Au5Mn [Cmmm, No. 65] (at the lattice parameters of MnPd5) was studied in vdW-DF-C09, where its density of states N(E) averaged over approximately EF ± 0.2 eV equals 0.385 states/eV per atom, its spin polarisation near the Fermi level equals -25.42 % and its maximum local spin moment equals 3.780 μ_B. YAgS2 [P2/m] was studied in r2SCAN+D3(BJ), where its computed band gap equals 2.05 eV. Experimentally, ZnTe (P63mc) has a band gap of 2.3 eV (nanostructure, micro-photoluminescence of single nanowires at room temperature). hexagonal zinc telluride [P63mc, No. 186] ([1-100], [11-20] shear strain component = +2.25%) was studied in HSE, where its computed minimum direct band gap equals 2.135 eV, its E(ε) − E(0) equals 1.399 meV per atom and its σ_shear equals 0.533 GPa. La2CaTe3 [P-3m1, No. 164] ([0001], [1-100] shear strain component = +1.8%) was studied in HSE, where its lowest Γ-point phonon frequency excluding acoustic modes (imaginary reported as negative) equals 70.01 1/cm. Ba3P2O2Se6 [P-3m1, No. 164] (at the lattice parameters of Ba3P2O2S6) was studied in HSE, where its computed band gap equals 1.62 eV. NbTaBa3O8 [R3m, No. 160] was studied in MACE-MPA-0 (machine-learned potential), where its volume per atom equals 18.4 Å³/atom. CdAgLaSb2 [P3m1, No. 156] (at 2 gigapascals) was studied in HSE, where its computed minimum direct band gap equals 1.073 eV. HfNiAg [I4mm] was studied in LAK, where its enthalpy of formation equals -0.09 eV atom⁻¹.